Calculated properties

| crystal | space group | system | functional | atomic volume [A^3/atom] | experimental value |
|---|---|---|---|---|---|
| Nb5Si3 | I4/mcm | +1% (001) biaxial strain | CHGNet 0.3.0 (machine-learned potential) | 16.4 | unstrained Nb5Si3 (I4/mcm): volume 16.03 Å³/atom (diffraction) |
| In3GaAl2Sb6 | Cm | - | DFT-PBEsol | 31.8 | - |
| Sc4InN5 | Immm | -0.8% biaxial strain in the (010) plane | DFT-PBE | 11.6 | - |
| Pd3Au3Sn2 | Pmm2 | at 4 GPa | DFT-PBEsol | 16.5 | - |
| ZrWC | P3m1 | -1.5% (11-20) biaxial strain | CHGNet 0.3.0 (machine-learned potential) | 14.3 | - |
| PbGeSi4N8 | F-43m | - | DFT-PBEsol | 9.6 | - |
| YTaO4 | Pmn21 | - | DFT-r2SCAN | 21.9 | YTaO4 (P2/c): volume 12.21 Å³/atom (diffraction) |
| Ba2Cu3As2O2 | I4/mmm | - | PET-OMat-S (machine-learned potential) | 18.7 | - |
| ordered Zr0.5Ti0.5Sn | Pmn21 | - | DFT-r2SCAN | 21.6 | - |
| ordered Mg0.5Zn0.5O | Cmmm | +0.8% (001) biaxial strain | vdW-DF-cx+U | 12.2 | - |
| wurtzite MgO | P63mc | +1.5% (11-20) biaxial strain | MACE-MPA-0 (machine-learned potential) | 12.3 | unstrained MgO (Fm-3m): volume 9.35 Å³/atom (300 K, diffraction) |
| AlBP2 | R3m | - | PET-OMat-S (machine-learned potential) | 16.2 | - |
| SnO2 | P6222 | - | DFT-PBEsol | 23.1 | SnO2 (P42/mnm): volume 11.92 Å³/atom (diffraction) |
| AgBiS2 | R-3m | initial space group R-3m | DFT-PBEsol | 21.2 | AgBiS2 (P-3m1): volume 22.79 Å³/atom (diffraction) |
| LaYGa2O6 | P4/mmm | - | DFT-PBEsol | 11.2 | - |
| C54 TiSi2 | Fddd | under 5 GPa pressure | DFT-r2SCAN | 13.5 | TiSi2 (Fddd) at ambient pressure: volume 14.14 Å³/atom (diffraction) |
| YScN2 | I41/amd | - | DFT (LDA) | 12.5 | - |
| ordered Ge0.625Si0.375 | P3m1 | - | GFN1-xTB (tight binding) | 23.4 | - |
| TlBiS2 | R-3m | - | WC | 26.1 | volume 26.59 Å³/atom (295 K, diffraction) |
| Be3MgS2Te2 | R3m | - | DFT-PBE | 20.8 | - |
| ordered SnSi1.5Ge0.5N4 | Pm | - | PET-MAD-S 1.6 (machine-learned potential) | 12.5 | - |
| HfNiSi2 | Pmma | - | PET-OMat-S (machine-learned potential) | 15.0 | - |
| Ca3SiSe | Imma | -3% (001) biaxial strain | DFT-PBEsol | 28.9 | - |
| Bi2Te3 | R-3m | - | r²SCAN+D4 | 35.3 | volume 33.87 Å³/atom (diffraction) |